BaSr7MnTi7O24 (R3m) | r²SCAN | maximum on-site magnetic moment 2.45 μB | saturation magnetization 0.00 T | energy advantage of parallel spin alignment over the best alternative arrangement -2 meV per magnetic atom
Y4GaS2 (Cmcm) | r²SCAN | maximum on-site magnetic moment 0.02 μB | saturation magnetization 0.01 T | Fermi-level spin polarization magnitude 3 %
Co3Ga2 (P4/mmm) | r²SCAN+rVV10 (remark: the magnetic order is undecided) | maximum on-site magnetic moment 2.19 μB | saturation magnetization 0.49 T | Fermi-level spin polarization magnitude 31 % | energy advantage of parallel spin alignment over the best alternative arrangement 73 meV per magnetic atom
Cu2Sb-type MnAlGe (P4/nmm) | r²SCAN | maximum on-site magnetic moment 2.56 μB | saturation magnetization 0.62 T | Fermi-level spin polarization magnitude 45 % | energy advantage of parallel spin alignment over the best alternative arrangement 24 meV per magnetic atom; vs experimental value: ordered moment 1.4 μB (powder, for Mn, neutron diffraction), saturation magnetisation 0.369 T (tetragonal, single crystal, 298 K, magnetization curves)